Computed values

As measured, unstrained NaO2Rh (R-3m) has a volume of 10.75 Å³/atom (diffraction). At the GGA-PBE level, O3-NaO$_{2}$Rh [No. 166] (+1% biaxial strain in the (0001) plane) shows a mean atomic volume of 11.3 Å3/atom. At the GGA-PBEsol level, ordered Hf$_{0.5}$Zr$_{0.5}$N [No. 187] shows an incompressibility of 272 GPa. According to PET-OMAD-S (machine-learned potential), Zr4CN3 [P4/mmm] has a mean atomic volume of 12.0 Å3/atom. According to GGA-PBEsol, Ca$_{3}$CdO$_{4}$ [No. 221] (remark: doubtful) has a harmonic average of the effective mass of holes over crystal directions of 0.832 mₑ. According to GGA-PBEsol, dibarium nitride [No. 166] (+1.2% biaxial strain in the (0001) plane) has a N(E) within ~0.2 eV of E$_{F}$ of 0.657 states/eV per atom, a mean Fermi speed of 2.771 10⁵ m/s, a ħω_p (directional average) of 2.180 eV, an in-plane Drude plasma frequency of 2.557 eV, a c-axis unscreened plasma energy of 1.085 eV and a product of resistivity and electron mean free path, averaged over directions of 30.67 10⁻¹⁶ Ω m². At the GGA-PBEsol level, NaO$_{2}$Tl [No. 166] (at 4.5 GPa) shows a relative volume change of -4.817 %. Experimentally, SrF2 (Fm-3m) has a highest zone-centre phonon of 383 cm⁻¹ (fluorite, 300 K). At the GGA-PBE level, cubic strontium fluoride (remark: without LO-TO splitting) shows an ω$_{max}$(Γ) of 274 cm⁻¹. At the GGA-PBE level, AlBP$_{2}$ [No. 156] (+0.5% biaxial strain in the (11-20) plane) shows a harmonic average of the effective mass of holes over crystal directions of 0.409 mₑ, an energy difference ΔE with respect to the unstrained lattice of 0.632 meV atom⁻¹ and an average of the two in-plane principal stresses (tension taken as positive) of 1.297 GPa. According to DFT-LDA, AgLaPb$_{2}$ [No. 129] has a N(E) within ~0.2 eV of E$_{F}$ of 0.523 states/eV per atom. At the r2SCAN meta-GGA level, Zr3CN2 [I4/mmm] shows a heat of formation of -1.69 eV/atom. According to r2SCAN meta-GGA, Sr2PdO3 [Immm] has a heat of formation of -2.32 eV/atom. At the GGA-PBEsol level, CoMo$_{2}$Ni [No. 47] shows a heat of formation of -0.02 eV/atom. According to MACE-MPA-0 (machine-learned potential), fluorite-type PtSn2 [Fm-3m] has a heat of formation of -0.47 eV/atom. According to GGA-PBEsol, Ga3BP4 [P-43m] has a harmonic average of the effective mass of holes over crystal directions of 0.327 mₑ, a Hill-averaged shear modulus G$_{H}$ of 64.76 GPa, an aggregate Young's modulus Y (VRH) of 159.6 GPa, a highest zone-center phonon frequency of the computed cell of 588.5 cm⁻¹, a mixing enthalpy with respect to F$\bar{4}$3m BP and F$\bar{4}$3m GaP of 131.6 meV atom⁻¹ and a Poisson's ratio (Voigt–Reuss–Hill average) of 0.232. In the lab, BAs (F-43m) shows a volume of 13.63 Å³/atom (diffraction). At the PET-OMat-S (machine-learned potential) level, cubic BAs [F-43m] shows a mean atomic volume of 14.0 Å3/atom. In the lab, PtS (P42/mmc) shows a volume of 18.36 Å³/atom (diffraction). According to TPSS, platinum(II) sulfide [No. 131] has a mean atomic volume of 18.9 Å3/atom.